Calculated properties

CuNi$_4$O$_5$ (P-1, No. 2) / r²SCAN+U / maximum on-site magnetic moment: 1.65 Bohr magnetons / magnetisation μ$_{0M}$: 0.00 T / magnetic energy difference ΔE = E$_{other}$ − E$_{FM}$ (lowest-energy other order): -94.6 meV per magnetic atom
SrCu$_3$O$_4$ (Pm-3n, No. 223) / DFT-HSE06 / atomic volume: 11.4 Å³ per atom
TaMo (P4/nmm, No. 129) / DFT-r2SCAN / bulk modulus B$_0$: 239 GPa
YRhN$_2$ (R-3m, No. 166) / DFT-r2SCAN / bulk modulus B$_0$: 236 GPa
ErBO$_3$ (100) surface (P-1, No. 2) / DFT-r2SCAN / γ$_{surf}$: 1.13 J/m^2
CdZnTeI2 (Imm2) / DFT-HSE06 / calculated minimum vertical gap between the valence and conduction bands: 2.59 eV
CuNiMn$_2$O$_6$ (P1, No. 1) / r²SCAN+U / net magnetization: 0.30 μ_B/atom
MgIn$_2$P$_4$ (I-42d, No. 122) / HSE06 with spin-orbit coupling where it matters, at 300 K / HSE06 hole DOS mass: 3.42 m_0
DyTaON$_2$ (Pna2$_1$, No. 33) / DFT-r2SCAN / atomic volume: 12.3 Å³ per atom
CoOCl (Pmmn, No. 59) / r²SCAN+U+rVV10 / calculated density: 3.92 g cm⁻³ / energy relative to the most stable decomposition products: 104 meV per atom
DyCuAl$_3$ (I4mm, No. 107) / DFT-PBEsol / heat of formation: -0.44 eV atom⁻¹
Cs$_2$InAsTe (C2/m, No. 12) / r²SCAN+rVV10 / atomic volume: 42.4 Å³ per atom
Cd$_2$InAsS$_2$ (100) surface (Pmn2$_1$, No. 31) / DFT-r2SCAN / γ$_{surf}$: 0.49 J/m^2
TiIn$_3$ (I4/mmm, No. 139) / G0W0 from r²SCAN / G0W0 electron lifetime at 2 eV: 3.9 fs / electron λ$_{inel}$ (2 eV, G₀W₀): 1.5 nm / electron λ$_{inel}$ (5 eV, G₀W₀): 1.3 nm / inelastic lifetime τ of 2 eV holes in the G0W0 approximation: 5.4 fs / inelastic mean free path (IMFP) of 2 eV holes from G₀W₀: 4.9 nm
YAsO$_4$ (P2$_1$/c, No. 14) / DFT-r2SCAN / aa component of the lattice thermal conductivity tensor at 300 K (BTE with r2SCAN force constants): 3.10 W m-1 K-1 / lattice thermal cond. κ$_{latt}$ ∥ b (T = 300 K, r2SCAN, Boltzmann eq.): 3.03 W m-1 K-1 / phonon thermal conductivity along the c axis at 300 K from r2SCAN Boltzmann transport calculations: 3.34 W m-1 K-1 / r2SCAN BTE mean free path Λ$_{50}$ at 50% thermal conductivity accumulation at 300 K: 11.7 nm / directionally averaged lattice thermal conductivity κ$_l$ at 300 K for a monoisotopic composition (Peierls–Boltzmann equation, r2SCAN): 3.15 W m-1 K-1 / four-phonon scattering rate of heat-carrying phonons normalized to their total rate at 300 K (Boltzmann equation, r2SCAN functional): 6.9 %
SmPd5Cu4 (Cmmm) / DFT-r2SCAN / r2SCAN resistivity of a square wire of width 8 nm at 300 K: 24.2 uOhm cm
HgZnSnS$_4$ (I-4, No. 82) / r²SCAN+rVV10 / net magnetization: 0.00 μ_B/atom
scheelite-type HfGeO$_4$ / DFT-r2SCAN / bulk modulus B$_0$: 238 GPa; vs measured: bulk modulus 242 GPa (high-pressure angle-dispersive powder X-ray diffraction)
Rb$_6$In$_{23}$Sb$_{17}$ (P3, No. 143) / r²SCAN+rVV10 / atomic volume: 35.5 Å³ per atom
Ca$_2$GeO$_4$ (100) surface (Pbca, No. 61) / DFT-r2SCAN / γ$_{surf}$: 1.04 J/m^2
orthorhombic CoTe2 (Pnnm), (120) surface / DFT-r2SCAN / vacuum work function: 4.88 eV
rhombohedral perovskite LaAlO$_3$ / r²SCANh (remark: without LO-TO splitting) / highest-frequency Γ mode without LO–TO splitting: 778 cm-1
PbBiS3Cl (C2/m) / r²SCAN+rVV10 / net magnetization: 0.00 μ_B/atom
HgSi$_{18}$C$_{18}$ (P3m1, No. 156) / DFT-HSE06 / calculated minimum vertical gap between the valence and conduction bands: 1.09 eV